At the DFT (PBE) level, Ti2CN [R-3m] shows an average DOS within approximately ±0.4 eV of the Fermi level of 0.311 states/eV per atom. At the DFT (PBEsol) level, NbP (110) [I4₁md, No. 109] (7.0 Å film) shows an electron work function of 3.99 eV. At the DFT (r2SCAN) level, GeSb₂Se₄ (101̄1) [R3̄m, No. 166] (3.5 Å film) shows an electron work function of 4.91 eV. At the optB86b-vdW level, Hf₂O₉Pb₃Zr [Amm2, No. 38] (remark: doubtful: it includes the strain energy of another functional's geometry) shows a formation energy from the elements of -2.76 eV per atom. According to DFT (PBE), Al_Si (next to 5 Si and 5 W) in Si₈TaW₃ [Fmmm, No. 69] (1 in 16) has a lattice parameter along the a axis of 6.483 Å, a b of 6.497 Å, a c-axis lattice parameter of 15.98 Å, a mean dopant–neighbour distance over the 10 closest atoms of 2.665 Å and a relative variation of the volume per atom of 0.715 %. According to MEAM (force field), CoFeNi [I4mm, No. 107] has a modulus of rigidity (Hill average) of 70.22 GPa, a Hill-averaged Young's modulus of 187.9 GPa, a single-crystal elastic constant C11 of 345.6 GPa, a single-crystal elastic constant C12 of 85.09 GPa, a single-crystal elastic constant C13 of 148.3 GPa and a single-crystal elastic constant C33 of 284.9 GPa. In experiments on CoFeNi (Fm-3m), the shear modulus is 60 GPa (polycrystal) and the Young's modulus is 162 GPa (polycrystal). According to DFT (PBE), Ag₂S (100) [Cmcm, No. 63] (7.0 Å film) (remark: doubtful: it includes the strain energy of another functional's geometry) has a surface energy σ of 0.31 J m⁻². According to DFT (LDA), the (111) surface of Sr2CoH6 [Fm-3m] (4.3 Å film) has an electron work function of 1.06 eV. According to r2SCAN+D3(BJ)-ATM, ordered Mg₀.₂Zn₀.₈O (110) [I4/mmm, No. 139] (8.5 Å film) has an EA of 3.38 eV. In experiments on Mg0.2Zn0.8O (P63mc), the electron affinity is 3.7 eV (film, UPS and UV-vis Tauc gap). According to r2SCAN+rVV10, a two-dimensional crystal of HfPtS₂Te₂ [Pm, No. 6] (2 layers) (remark: doubtful) has an electron work function of 5.50 eV. According to AM05, Hf₄PS₃₁Sn₁₂ [R3m, No. 160] has a highest spin moment of any atom of 0.250 μ_B. At the PBE+D3(BJ) level, N_Se in NbS₂Se₂W [P6̄m2, No. 187] (12.5% N) shows a lattice parameter along the a axis of 3.251 Å, a c-axis lattice parameter of 12.52 Å, a mean dopant–neighbour distance over the 3 closest atoms of 1.995 Å and a relative variation of the volume per atom of -0.642 %. According to DFT (PBEsol), the (110) surface of zinc-blende TiC [F-43m] (5.0 Å film) has a surface energy σ of 2.09 J m⁻². As measured, TiC (Fm-3m) has a mean surface energy of 1.19 J/m² (face). At the PBE+D3(BJ) level, Cd substituting for Cu in Au3Cu [P4/mmm] (1 in 8) shows an average DOS within approximately ±0.4 eV of the Fermi level of 0.288 states/eV per atom. At the r2SCAN0 level, Bi2Te3 [C2/m] shows a computed energy band gap of 1.52 eV. In the lab, Bi2Te3 (R-3m) shows a band gap of 0.13 eV (298 K). At the DFT (r2SCAN) level, ordered Sn₀.₅Ge₀.₅ (001) [Pmma, No. 51] (12.5 Å film, hydrogen-capped) shows an EA of 4.68 eV. At the DFT (PBEsol) level, ordered Ga₀.₅Al₀.₅N (112̄0) [R3̄m, No. 166] (4.4 Å film) shows a surface energy σ of 2.88 J m⁻². According to hybrid DFT (HSE06), neutral Ge_Si in GeN₂OSi [Cm, No. 8] (30-atom cell) has a computed largest Eg near the Fermi energy of 5.235 eV and a computed HOMO-LUMO gap of 5.235 eV. According to DFT (PBE), Al substituting for Si in willemite-II Si3N4 [I-43d] (1 in 12) has a substitutional energy of 0.91 eV. According to DFT (PBEsol), As_Te in a sheet of MoTe₂ (12.5% As) (remark: doubtful) has an electron work function of 4.80 eV. According to DFT (PBEsol), As₄SeTi₄Zn (001) [I4/mmm, No. 139] (7.6 Å film) has an average DOS within approximately ±0.2 eV of the Fermi level of 0.948 states/eV per atom. At the HSE06@PBE level, beta-NaFeO2-type MgN₂Si (010) (6.5 Å film) shows a computed energy band gap of 3.97 eV. Experimentally, bulk MgN2Si (wurtzite-type superstructure, orthorhombic, Pna21) has a band gap of 5.6 eV (powder, X-ray absorption and emission spectroscopy). According to DFT (PBE), S_Sb (next to 3 Al and 1 In) in ordered In₀.₅Al₀.₅Sb [R3m, No. 160] (1 in 14) has a computed HOMO-LUMO gap of 0.000 eV. At the DFT (PBEsol) level, CoCuNi (100) [Imm2, No. 44] (6.2 Å film) shows an average nearest-neighbor distance of 2.368 Å, a vertical distance between the film's topmost and bottommost nuclei of 4.929 Å and a minimum nearest-neighbour distance of 2.282 Å. According to PW91, Ag₂Y [I4/mmm, No. 139] (remark: doubtful: it includes the strain energy of another functional's geometry) has a formation energy from the elements of -0.30 eV per atom. When it is measured, the formation enthalpy is -79.8 kJ/mol (high-temperature direct synthesis calorimetry). At the DFT (PBEsol) level, neutral V_Ti in ordered Hf₀.₂₅Zr₀.₅Ti₀.₂₅N [R3m, No. 160] (32-atom cell, from the pure elements) shows an energy of formation of 3.53 eV. At the hybrid DFT (HSE06) level, B3 AlP (110) (5.8 Å film) shows an EA of 5.00 eV. According to PBE+D3(BJ), a sheet of alpha-SnO [P4/nmm] (1 layer) has a valence band maximum below the vacuum level of 5.44 eV. Experiment gives SnO (P4/nmm) an ionisation energy of 4.65 eV (film, p-type, measured in air, photoelectron spectroscopy in air). According to HSE06@PBE, OSeZr (100) [P4/nmm, No. 129] (9.1 Å film) has a computed energy band gap of 2.02 eV. According to r2SCAN+D3(BJ)-ATM, neutral V_Sn in Ag₆InSn [Pmm2, No. 25] (32-atom cell, from the pure elements) (remark: doubtful) has an energy of formation of -0.77 eV. At the DFT (PBE) level, neutral V_Ge in ordered MgSn₀.₅Ge₀.₅O₃ [R3, No. 146] (40-atom cell) shows a net spin magnetisation per cell of 4 μ_B and a highest spin moment of any atom of 0.345 μ_B. At the PBE+D3(BJ) level, a two-dimensional crystal of SSeZr [P3m1, No. 156] (1 layer) shows a hole eff. mass (directional harmonic avg.) of 0.204 m_e.